Calculated properties

Cd3S2Se in P3m1 (-1% biaxial strain parallel to (10-10)) was studied in GGA-PBEsol, where its mean electron effective mass equals 0.09 electron masses.
L12 Fe3Ga in Pm-3m was studied in WC, where its density of states within about 0.2 eV of the Fermi level equals 0.543 states/eV per atom, its mean Fermi velocity equals 2.578 10⁵ m/s, its spin polarisation near the Fermi level equals -4.88 % and its largest spin moment on one atom equals 2.282 μB. In the lab, Fe3Ga (Fm-3m) shows an ordered moment of 2.5 μB (for Fe).